crystal	space group	case	experiment	method	result
TiRhAl2	P4/mmm	-	-	r²SCAN	density of electronic states g(E) within roughly 0.2 eV on either side of the Fermi level 0.684 states/eV per atom; average Fermi velocity 4.036 10⁵ m/s; G_Hill 72.88 GPa; Young's modulus E in the Hill approximation 189.5 GPa; single-crystal elastic constant C11 223.6 GPa; single-crystal elastic constant C12 139.7 GPa
cubic ZnSe	-	+1% uniaxial strain along [111]	unstrained ZnSe (F-43m): volume = 22.76 Å³/atom (diffraction)	PBEsol	average volume per atom 22 Å³/atom
WMoN	R3m	-	-	PBEsol	ρ(300 K) 32 μΩ cm
Hf₃TaB₈	P6/mmm	-	-	PBEsol	average volume per atom 10 Å³/atom